Calculated properties

Task: estimate the DFT-r2SCAN result for orthorhombic La2TeO6 in No. 19 (at 300 K).
Answer: frequency below which phonons contribute 50% of κL in 100 nm grains 52 1/cm and frequency below which phonons contribute 90% of κL in 100 nm grains 140 1/cm

Q: What does r2SCAN + SOC give for hexagonal yttrium zinc nitride YZn3N3 in No. 194 (remark: The undoped crystal's own electrons and holes change the coefficient by 10 μV/K or more up to 10¹⁸ per cm³ at 900 K, and the second set's often at heavier doping and lower temperature too. Those values hang on the gap, and on giving electrons and holes the same relaxation time. r2SCAN usually makes a gap too narrow. HSE06 gives these bands a gap of 1.84 eV)?
A: The intrinsic Seebeck coefficient along the a axis at 600 K is -431 uV/K, the intrinsic Seebeck coefficient along the a axis at 900 K is -259 uV/K, the Seebeck tensor component Scc at 600 K without doping is -801 uV/K and the Seebeck tensor component Scc at 900 K without doping is -574 uV/K.

Q: What does DFT-r2SCAN give for Y2Ge2O7 in P43212?
A: The thermal pressure coefficient along the a axis at 300 K is 1.9 MPa/K, the compressive thermal stress along b per unit temperature rise in a fixed cell at 300 K is 1.9 MPa/K and the c-axis thermal pressure coefficient at 300 K is 1.6 MPa/K.

Q: What does DFT-r2SCAN give for hexagonal Al5C3N in No. 186 (remark: signs depend on the cell's orientation)?
A: The e15 coefficient is 0.01 C/m², the e31 coefficient is 0.07 C/m² and the e33 coefficient is -0.49 C/m².

Task: estimate the DFT-r2SCAN result for CuZnW2O8 in P1 (at 600 K).
Answer: κph 2.4 W m-1 K-1, kL (no isotope scattering) 2.4 W m-1 K-1, lattice thermal conductivity at a grain size of 100 nm 2.1 W m-1 K-1, phonon thermal diffusivity 0.70 mm²/s, isochoric heat capacity per unit volume 3.44 MJ/(m³ K) and mode-heat-capacity-weighted average anharmonic linewidth as a percentage of frequency 5.2

Q: What does DFT-r2SCAN give for jeppeite (K2Ti6O13)?
A: The low-frequency dielectric constant is 33.

Q: What does DFT-r2SCAN give for NdCuO2 in R-3m (at 300 K)?
A: The phonon frequency below which 50% of the heat is carried is 48 1/cm and the phonon frequency below which 90% of the heat is carried is 156 1/cm.

Q: What does r2SCAN + SOC give for hexagonal Y-Au-Sn compound YAuSn in No. 186 (remark: The undoped crystal's own electrons and holes change the coefficient by 10 μV/K or more up to 10²⁰ per cm³ at 300 K, up to 10²⁰ at 600 K and up to 10²⁰ at 900 K, and the second set's often at heavier doping and lower temperature too. Those values, of which some even have their sign reversed, hang on the overlap, and on giving electrons and holes the same relaxation time. r2SCAN can close a real gap. HSE06 gives these bands no gap)?
A: The undoped conductivity σ along lattice vector a divided by scattering time τ at 300 K is 55 ×10¹⁸ per Ω m s, the undoped conductivity σ along lattice vector a divided by scattering time τ at 600 K is 58 ×10¹⁸ per Ω m s, the undoped conductivity σ along lattice vector a divided by scattering time τ at 900 K is 62 ×10¹⁸ per Ω m s, the intrinsic σ/τ along c at 300 K is 19 ×10¹⁸ per Ω m s, the intrinsic σ/τ along c at 600 K is 21 ×10¹⁸ per Ω m s and the intrinsic σ/τ along c at 900 K is 24 ×10¹⁸ per Ω m s.

Task: estimate the r2SCAN+rVV10 result for triclinic cesium tin selenide CsSnSe3 in No. 2 (at 300 K).
Answer: 3rd-order/2nd-order force ratio in percent for thermal displacements with classical statistics 21, percent of heat-carrying phonon scattering due to four-phonon processes 16 and percentage of κ_lat carried by phonon coherences 16

Task: estimate the DFT-HSE06 result for orthorhombic La2ScSbO7 in No. 74.
Answer: optical dielectric constant 3.97, refractive index 1.99, refractive index anisotropy (Δn) 0.015, R (below Eg) 0.110 and electronic polarizability 18.1 Å³ per formula unit

Task: estimate the DFT-r2SCAN result for Ba2PaO4 in Pbam.
Answer: phonon free energy at 50 K 42 meV atom⁻¹, phonon free energy at 100 K 38 meV atom⁻¹, phonon free energy at 200 K 23 meV atom⁻¹, phonon free energy at 298 K -3 meV atom⁻¹, phonon free energy at 600 K -122 meV atom⁻¹ and phonon free energy at 1000 K -337 meV atom⁻¹

Experimentally, In4Se3 (Pnnm) has a band gap of 0.65 eV.
Q: What does r2SCAN+rVV10 give for orthorhombic indium selenide In4Se3 in No. 58?
A: The theoretical smallest direct band-gap energy Eg,dir is 0.43 eV.

Task: estimate the DFT-r2SCAN result for SrRuF6 in P-1.
Answer: max. phonon frequency 673 1/cm, highest LO phonon frequency at Γ 672 1/cm, mean phonon frequency 278 1/cm, ΘD from the first moment of the phonon DOS 533 K, largest gap in the phonon spectrum 149 1/cm and ZPVE 51.7 meV atom⁻¹

Q: What does DFT-r2SCAN give for trigonal barium palladium platinum oxide BaPdPtO6 in No. 149 (at 600 K)?
A: The frequency below which phonons contribute 50% of κL in 100 nm grains is 70 1/cm and the frequency below which phonons contribute 90% of κL in 100 nm grains is 251 1/cm.

Q: What does r2SCAN and r2SCAN+rVV10 give for monoclinic magnesium mercury selenide Mg2HgSe3 in No. 9 (remark: signs depend on the cell's orientation)?
A: The electronic contribution to the Pockels coefficient r33 is 3.68 pm/V, the electronic contribution to the Pockels coefficient r21 is 2.44 pm/V, the electronic contribution to the Pockels coefficient r62 is 2.43 pm/V, the electronic contribution to the Pockels coefficient r23 is -1.75 pm/V, the electronic contribution to the Pockels coefficient r11 is -2.34 pm/V and the electronic contribution to the Pockels coefficient r51 is -1.56 pm/V.

Task: estimate the r2SCAN+rVV10 result for hexagonal rubidium silver telluride RbAgTe in No. 194 (at 300 K).
Answer: κ-weighted median phonon group velocity for transport along the most conductive direction 1.5 km/s and median τph (heat carriers, highest-κ direction) 12 ps

Q: What does HSE06 + SOC give for mobile holes (h⁺) in cubic Mg-Cu-Sn compound MgCu4Sn in No. 216?
A: The Seebeck coefficient α for a doping density of 1e+18/cm³ at 600 K is 11 uV/K, the Seebeck coefficient α for a doping density of 1e+19/cm³ at 600 K is 12 uV/K, the Seebeck coefficient α for a doping density of 1e+20/cm³ at 600 K is 12 uV/K and the Seebeck coefficient α for a doping density of 1e+21/cm³ at 600 K is 15 uV/K.

Task: estimate the r2SCAN + SOC result for Ruddlesden–Popper Cs2SnI2Cl2 in No. 139.
Answer: S_undoped(900 K) 48 uV/K

Q: What does DFT-r2SCAN give for orthorhombic RbLi(BH4)2 in No. 36 (remark: signs depend on the cell's orientation)?
A: The second harmonic generation (SHG) coefficient d31 is 0.19 pm/V, the second harmonic generation (SHG) coefficient d32 is 0.13 pm/V and the second harmonic generation (SHG) coefficient d33 is -0.01 pm/V.

Q: What does r2SCAN + SOC give for trigonal AgAsSeO6 in No. 149 (remark: The undoped crystal's own electrons and holes change the coefficient by 10 μV/K or more up to 10¹⁸ per cm³ at 600 K and up to 10¹⁹ at 900 K, and the second set's often at heavier doping and lower temperature too. Those values, of which some even have their sign reversed, hang on the gap, and on giving electrons and holes the same relaxation time. r2SCAN usually makes a gap too narrow. HSE06 gives these bands a gap of 1.97 eV)?
A: The ratio of electrical conductivity to relaxation time at 600 K without doping is 0.013 ×10¹⁸ per Ω m s and the ratio of electrical conductivity to relaxation time at 900 K without doping is 0.22 ×10¹⁸ per Ω m s.

Q: What does DFT-r2SCAN give for tetragonal strontium magnesium germanide SrMgGe in No. 129?
A: The root-mean-square displacement of Sr along one axis at 0 K is 0.046 Å, the root-mean-square displacement of Mg along one axis at 0 K is 0.059 Å and the root-mean-square displacement of Ge along one axis at 0 K is 0.044 Å.

Task: estimate the DFT-r2SCAN result for CaAl2Ge2O8 in P-3 (at 300 K).
Answer: single-grain lattice thermal conductivity κl (a axis, 100 nm grain) 4.6 W m-1 K-1, grain-interior phonon thermal conductivity parallel to b at 100 nm grain size 4.6 W m-1 K-1 and lattice contribution to the thermal conductivity along c within one grain of size 100 nm 3.3 W m-1 K-1

Task: estimate the DFT-r2SCAN result for orthorhombic gadolinium lutetium oxide Gd5Lu3O12 in No. 24.
Answer: root-mean-square displacement of Gd along one axis at 0 K 0.030 Å, root-mean-square displacement of Lu along one axis at 0 K 0.029 Å and root-mean-square displacement of O along one axis at 0 K 0.054 Å

Task: estimate the DFT-r2SCAN result for MgHf2O5 in Cmcm.
Answer: rms vibrational amplitude of O in the a direction at 298 K 0.094 Å, rms displacement of O along the b axis at 298 K 0.074 Å and rms vibrational amplitude of oxygen in the c direction at 298 K 0.075 Å